Formula; Space group; Case; experimental value; Theory; Remark; Result
HoScO3; Pnma; -; HoScO3 (Pnma): band gap = 5.95 eV (film, ellipsometry); G0W0@r²SCAN; 4f levels left out; computed Eg (G0W0) 7.24 eV
cubic AgTaF6; Fm-3m; -; -; r²SCAN+rVV10; -; net magnetization 0.00 μB/atom
tetragonal BaAg2O2; I4_1/amd; -; -; r²SCANh; -; "computed Eg^dir 2.92 eV; density 6.92 g/cc; energy above the convex hull of competing phases -8 meV atom⁻¹"
Hf2TiO6; P42/mnm; (110) surface; -; r²SCAN+rVV10; -; ionization potential (IP) 7.78 eV